Simulation summary

Calculations on Ti2V2Si3Pd [#6] with r2SCAN yield a density of electronic states g(E) within roughly 0.2 eV on either side of the Fermi level of 0.707 states/eV per atom.
With PBE+D3, we obtain for MgZnPI [#156] (at 4 gigapascals) a hole conductivity effective mass (directional harmonic mean) of 0.557 m₀.
In experiments on K4PbO4 (P-1) at ambient pressure, the volume is 20.79 Å³/atom (diffraction). With PBEsol, we obtain for K4PbO4 [#2] (at 0.5 gigapascals) an average volume per atom of 20 Å³/atom.
With MACE-MPA-0 (machine-learned potential), we obtain for TaNb3O8 [#47] an average volume per atom of 12 Å³/atom.
Calculations on SrPbO2 [#166] (at 4 gigapascals) with PBEsol yield an elastic stiffness c33 of 176.4 GPa and an elastic stiffness c44 of 69.47 GPa.
Calculations on EuPd2Ge2 [P4/nmm] (at 4 GPa) with PBE yield a maximum site-projected spin moment of 6.474 Bohr magnetons.
Calculations on Fe5Co3Pt2 [#123] with r2SCAN (remark: doubtful: it includes the strain energy of another functional's geometry) yield an enthalpy of formation of -0.2 eV atom⁻¹.
Calculations on spinel cadmium aluminate [#227] with SevenNet-0+D3(BJ) (machine-learned potential) yield an average volume per atom of 11 Å³/atom.